Q: What does r²SCAN give for the rubidium lithium tin chloride RbLiSnCl6 (P312, No. 149) (P = 1 GPa)?
A: The a is 6.444 angstrom, the lattice constant c is 7.108 angstrom, the crystal density is 2.753 g/cm^3, the mean nearest-neighbor separation is 2.538 angstrom, the shortest Sn–neighbor distance in the first coordination shell is 2.446 angstrom and the longest Sn–neighbour distance in the first coordination sphere is 2.446 angstrom.

Task: estimate the r²SCAN result for TiHg intermetallic (P4/mmm, No. 123).
Answer: a 2.996 angstrom, lattice constant c 4.136 angstrom, crystal density 11.11 g/cm^3, mean nearest-neighbor separation 2.961 angstrom and average distance d_avg from Hg to the 12 nearest atoms 2.972 angstrom
As measured, it has a = 3.01 Å (L1_0).

Q: What does r²SCAN give for SrGa3Al4 intermetallic (P4/mmm, No. 123)?
A: The a is 4.498 angstrom, the lattice constant c is 7.968 angstrom, the crystal density is 4.170 g/cm^3 and the mean nearest-neighbor separation is 2.700 angstrom.

Q: What does r²SCAN give for V5Al intermetallic (Cmmm, No. 65) (P = 15 GPa)?
A: The a is 4.210 angstrom, the length of lattice vector b is 12.07 angstrom, the lattice constant c is 2.979 angstrom, the crystal density is 6.181 g/cm^3, the mean nearest-neighbor separation is 2.464 angstrom and the shortest Al–neighbor distance in the first coordination shell is 2.579 angstrom.

Task: estimate the r²SCAN result for ordered GaAs0.8Sb0.2 (R3m, No. 160) (P = 6 GPa).
Answer: a 3.973 angstrom, lattice constant c 48.73 angstrom, crystal density 5.760 g/cm^3, mean nearest-neighbor separation 2.410 angstrom, shortest Ga–neighbor distance in the first coordination shell 2.384 angstrom and longest Ga–neighbour distance in the first coordination sphere 2.573 angstrom

Task: estimate the r²SCAN result for InVO4 (Cmcm).
Answer: a 5.745 angstrom, length of lattice vector b 8.523 angstrom, lattice constant c 6.644 angstrom, crystal density 4.691 g/cm^3, mean nearest-neighbor separation 1.776 angstrom and smallest separation between any indium atom and another atom 2.136 angstrom
As measured, it has a = 5.758, b = 8.53, c = 6.587 Å (powder X-ray diffraction, on the paper's own axes). As measured, InVO4 (phase not stated) has a density of 4.61 g/cm³ (crystalline phase).

Q: What does r²SCAN give for LaCo2Sb2 (Fmmm)?
A: The a is 6.192 angstrom, the length of lattice vector b is 6.193 angstrom, the lattice constant c is 10.72 angstrom, the crystal density is 8.086 g/cm^3, the mean nearest-neighbor separation is 2.681 angstrom and the average distance d_avg from Sb to the 4 nearest atoms is 2.492 angstrom.

Q: What does r²SCAN give for SrMg2In intermetallic (F-43m, No. 216)?
A: The a is 7.575 angstrom, the crystal density is 3.837 g/cm^3 and the mean nearest-neighbor separation is 3.280 angstrom.